[r2SCAN+D3(BJ)] C9H8BrNTe (P-1, No. 2): hole eff. mass (directional harmonic avg.) = 2.598 mₑ
[r²SCAN] UH2O4 (Cmce), +3% biaxial strain in the (100) plane: electron effective mass m* = 4.62 mₑ
[LDA] C23H11F5O2S2 (P-1, No. 2), under 0.5 GPa pressure (remark: doubtful: the cell isn't fully relaxed): atomic volume = 10 Å^3/atom; vs experiment: C23H11F5O2S2 (P-1) at ambient pressure: volume = 11.21 Å³/atom (293 K, diffraction)
[MACE-MPA-0+D3(BJ) (machine-learned potential)] HgZn4Se4Te (R3m, No. 160): elastic stiffness c44 = 10.74 GPa, isotropic Poisson ratio (VRH) = 0.366, longitudinal wave speed c_L in a polycrystal = 3.540 km s⁻¹, S-wave velocity of the polycrystalline material = 1.625 km s⁻¹, θ_D from elastic constants = 186.6 K
[vdW-DF2] CoAu2CuIn2 (P3m1, No. 156): net magnetization = 0.1 Bohr magnetons per atom
[HSEsol] NpGa3 (P4/mmm, No. 123), uniaxial strain ε = +1.5% along [110] (remark: not the ground state): net magnetization = 0.0 Bohr magnetons per atom
[vdW-DF2] TaVS4 (C2/m, No. 12): net magnetization = 0.3 Bohr magnetons per atom
[HSE06+D3] C3H5ClN2S (P2_1/c, No. 14): mass density = 1.528 g/cc, average distance from each atom to its closest neighbor = 1.226 angstrom, cell parameter a = 4.274 angstrom, unit-cell parameter b = 11.40 angstrom, lattice constant c = 12.34 angstrom, conventional unit-cell parameter β = 99.18 °
[PET-OMat-S+D3(BJ) (machine-learned potential)] C8H10N2O3 (Cc) (remark: doubtful: it relaxed to a cell whose proportions differ from the given one's by over 8%): lowest ω_opt(Γ) (< 0 if imaginary) = 51.61 cm^-1
[GGA-PBEsol] Ba2ScAuSe6 (Fm-3m, No. 225): electronic density of states near the Fermi level (within about 0.2 eV) = 0.609 states/eV per atom
[MACE-MPA-0 (machine-learned potential)] CrWMo2C2N2 (P-3m1, No. 164): incompressibility = 415 GPa
[PBEsol+DMFT] Sr2CoSbO6 (I4/m, No. 87), same cell size and shape as Sr2CoBiO6: highest long-lived on-site d-electron moment in the paramagnetic (PM) phase = 3.724 μ_B, maximum equal-time d-shell moment = 3.757 μ_B
[GGA-PBEsol] CsKTeF6 (P312, No. 149): median of the optical transition energies = 8.435 eV
[SCAN] anti-CdI2-type dititanium monoxide, uniaxial strain ε = -2% along [1-100]: electronic density of states near the Fermi level (within about 0.2 eV) = 0.335 states/eV per atom, average Fermi velocity = 4.129 10⁵ m/s
[PET-MAD-S 1.6 (machine-learned potential)] Ge4Se3Te (R3m, No. 160): elastic stiffness c11 = 36.47 GPa, elastic stiffness c12 = 57.38 GPa, elastic stiffness c13 = 4.38 GPa, elastic stiffness c33 = 30.73 GPa, elastic stiffness c44 = 12.53 GPa
[r²SCAN] Cu2InGaO4 (R-3m, No. 166): elastic stiffness c33 = 427.6 GPa, elastic stiffness c44 = 24.41 GPa, isotropic Poisson ratio (VRH) = 0.361, longitudinal wave speed c_L in a polycrystal = 5.813 km s⁻¹, S-wave velocity of the polycrystalline material = 2.713 km s⁻¹, θ_D from elastic constants = 394.3 K
[rev-vdW-DF2] Hg3GeO4 (P1, No. 1), -1.5% isotropic strain within the (100) plane: electron effective mass m* = 0.58 mₑ
[r²SCAN] Mg2HgZnSeTe3 (Amm2): atomic volume = 31 Å^3/atom
[r²SCAN] SrPdFeP2 (F222, No. 22), same cell size and shape as SrPdFeAs2: net magnetization = 0.0 Bohr magnetons per atom
[vdW-DF3-opt1] CdPb4S5 (I4/mmm) (remark: doubtful: it includes the strain energy of another functional's geometry): E_f = -0.6 eV/atom
[HSE] VTaSiC3 (P3m1, No. 156): electronic density of states near the Fermi level (within about 0.2 eV) = 0.316 states/eV per atom
[PET-OMAD-S+D3(BJ) (machine-learned potential)] SnPt4S10 (C2/m, No. 12), under 6 GPa pressure: atomic volume = 16 Å^3/atom
[PET-OMAD-S (machine-learned potential)] Ta2Nb9 (C2/m, No. 12): incompressibility = 152 GPa
[SevenNet-0 (machine-learned potential)] LiY2OsO6 (P21/c): atomic volume = 12 Å^3/atom